Simulation summary

Crystal	Symmetry	System	Theory	Mean atomic volume [Å3/atom]	lab value
BiAlCl6	R-3	-	DFT-PBEsol	24.0	BiAlCl6 (P21/c): volume = 29.79 Å³/atom (diffraction)
Ir2Bi2O7	Fd-3m	-	LAK	13.1	-
Pt5S8Se2	P-3m1	external pressure of 0.5 GPa	r2SCAN+D3(BJ)	18.7	-
Li4SiGeS6	Cm	biaxially strained by +3% in the (001) plane	PET-MAD-S 1.6 (machine-learned potential)	20.6	-
WPO5	C2/c	-	DFT (r2SCAN)	12.9	WPO5 (Pna21): volume = 13.67 Å³/atom (diffraction)
NiPdCo4	Cm	-	MACE-MPA-0 (machine-learned potential)	11.8	-
Hg3Cd5S8	P3m1	biaxially strained by +0.8% in the (11-20) plane	DFT-PBEsol	25.3	-
W2S2SeTe	P3m1	biaxially strained by -2% in the (0001) plane	MACE-MPA-0+D3(BJ) (machine-learned potential)	19.6	-
V6CSe2	C2/m	-	PET-OMat-S (machine-learned potential)	13.2	-
Al2Cd2Se3Te2	P-3m1	biaxially strained by -1.5% in the (0001) plane	PET-MAD-S 1.6+D3(BJ) (machine-learned potential)	26.4	-
Co5Mn4	I4/mmm	-	PET-OMat-S (machine-learned potential)	11.8	-
R-Nb2O5	C2/m	biaxially strained by +0.75% in the (100) plane	r2SCAN+rVV10	14.0	unstrained Nb2O5 (C2/m): volume = 14.64 Å³/atom (diffraction)